Computed values

alpha-boron suboxide was studied in BLYP, where its heat of formation equals -0.7 eV/atom.
Experimentally, Pt2Al3 (P-3m1) has a formation enthalpy of -0.9846 eV/atom (quoted from the de Boer and Pretorius compilations). Within DFT (PBEsol), Pt2Al3 (P-3m1) is found to have a heat of formation of -1.0 eV/atom.
In the lab, Ti5Si3 (P63/mcm) shows a bulk modulus of 140 GPa (single crystal, Hill average of elastic constants measured by resonance). Within rVV10, Ti5Si3 (P63/mcm) is found to have a bulk modulus B_0 of 140 GPa.
Within vdW-DF3-opt2, GdMnO3 (gadolinium manganite) (Pnma) is found to have a heat of formation of -2.8 eV/atom.
In the lab, VMoO5 (P4/n) shows an ordered moment of 0.41 μB (for V, 2 K, neutron powder diffraction). VMoO5 (vanadyl molybdate) (P4/n) was studied in revPBE, where its μ_spin(V) equals 0.52 Bohr magnetons.
As measured, Nd3Te4 (I-43d) has a volume of 29.95 Å³/atom (diffraction). Nd3Te4 (I-43d) was studied in DFT (PBEsol), where its average volume per atom equals 30 Å³/atom.
Within PBE0, orthorhombic barium bromide is found to have a computed E_g^dir of 6.24 eV.
When MnB4 (P21/c) is measured, a = 5.896, b = 5.367, c = 5.503 Å (monoclinic, P2_1/c setting, powder XRD, on the paper's own axes). MnB4 (manganese tetraboride) (P21/c) was studied in DFT (PBE), where its a-axis lattice constant equals 5.434 Å, its b-axis length equals 5.352 Å, its unit-cell parameter c equals 5.467 Å and its angle between the a and c axes equals 114.77 deg.
Measurements on MgF2 (P42/mnm) find a band gap of 12.2 eV. Within QSGW with the vertex, rutile magnesium fluoride (P42/mnm) (at the r2SCAN geometry) is found to have a computed band-gap energy of 13.8 eV.
Measurements on BaZn2As2 (Pnma) find a = 10.01, b = 4.246, c = 10.91 Å (diffraction, on the paper's own axes). orthorhombic BaZn2As2 was studied in BEEF-vdW, where its a-axis lattice constant equals 10.201 Å, its b-axis length equals 4.312 Å and its unit-cell parameter c equals 11.045 Å.
BaSO4 (Pnma) was studied in PBE0, where its computed E_g^dir equals 8.90 eV.
Experiment gives YbS (Fm-3m) a volume of 22.87 Å³/atom (diffraction). Within optB86b-vdW, rock-salt ytterbium monosulfide (Fm-3m) is found to have an average volume per atom of 21 Å³/atom.
In experiments on GaAsO4 (P3121), the volume is 13.61 Å³/atom (173 K, diffraction). Within r²SCAN0, quartz-type gallium arsenate is found to have an average volume per atom of 14 Å³/atom.
Measurements on SrCu2O2 (I41/amd) find a band gap of 3.3 eV (298 K). SrCu2O2 (I41/amd) (at the r2SCAN geometry) was studied in DD-r²SCANH with spin-orbit coupling, where its computed E_g^dir equals 3.53 eV.
Measurements on TlTaS3 (Pnma) find a band gap of 0.78 eV (chain structure of edge-sharing double octahedra, powder, optical measurement). Within G0W0@r²SCAN, TlTaS3 (Pnma) (at the r2SCAN geometry) is found to have a computed band-gap energy of 1.3 eV.
Within rVV10, h-lutetium manganite (P63cm) is found to have a heat of formation of -2.8 eV/atom.